Calculated properties

CuLaGe (P$\bar{6}$m2)
functional: r2SCAN
mass per unit volume: 6.91 g/cm3
signed distance to the hull of all other phases (positive above): 23 meV per atom
atomization energy per atom: 4.62 eV per atom
total DOS at the Fermi energy: 0.45 per eV per atom

SnMgLiNaSe$_4$ (P2$_1$)
functional: r2SCAN+rVV10
magnetic moment per atom: 0.00 μB per atom

bixbyite diindium trioxide (Ia$\bar{3}$)
functional: G0W0@r2SCAN (with r2SCAN's spin-orbit coupling added)
calculated E$_g$^dir (G0W0+SOC): 2.85 eV
calculated G₀W₀+SOC gap difference E$_g$(direct) − E$_g$(fundamental): 0.00 eV

Li8Ca5MgSi4N12 (C2/m)
functional: PBEsol ΔSCF, scaled to measurement
estimated lowest 4f→5d absorption energy of Ce³⁺: 1.79 eV

ordered Ge$_{0.5}$Si$_{0.5}$ (R$\bar{3}$m)
functional: r2SCAN
magnetic moment per atom: 0.00 μB per atom

Sn$_2$Hf$_3$S$_8$ (Pbam)
functional: r2SCAN+rVV10
mass per unit volume: 5.34 g/cm3
signed distance to the hull of all other phases (positive above): 30 meV per atom
atomization energy per atom: 5.36 eV per atom

SrMn3InAl7Te16 (P1)
functional: HSE06
remark: the magnetic order is undecided
magnetic moment per atom: 0.18 μB per atom

V$_3$HfSr$_4$O$_{12}$ (Pnnm)
functional: r2SCAN+U
V/N: 12.1 A^3/atom

wurtzite indium mononitride (P6$_3$mc)
functional: r2SCAN+rVV10
ΔH$_f$: -0.15 eV per atom
experiment: formation enthalpy -4.2 kcal/mol (298 K)

L12 TaCo3 (Pm-3m)
functional: r2SCAN
largest atom-resolved magnetic moment: 0.84 Bohr magnetons
μ_0M_s: 0.45 T
magnitude of the spin polarisation P at the Fermi energy: 92 %
energy gain of the FM state over the most stable alternative spin configuration: 25 meV per magnetic atom

TlDySe2 (R-3m)
functional: r2SCAN+rVV10
remark: 4f moments left out
magnetic moment per atom: 0.00 μB per atom

Al$_2$InYO$_6$ (Pmn2$_1$)
functional: a fit to the RPA's screening (on r2SCAN's bands)
inverse screening length: 1.48 Å⁻¹

Sn$_{25}$Pd$_{27}$Zr$_{26}$ (R3)
functional: r2SCAN
ΔH$_f$: -0.83 eV per atom

TlInF4 (C2/c)
functional: HSE06
calculated E$_g$: 4.00 eV

Zn$_{15}$Cu$_2$Zr$_2$ (R$\bar{3}$m), (10$\bar{1}$1) surface
functional: r2SCAN
E$_{vac}$ − E$_F$: 4.40 eV

Ba2PdGeO6 (Fm-3m), (211) surface
functional: r2SCAN+rVV10
specific surface energy: 1.10 J/m²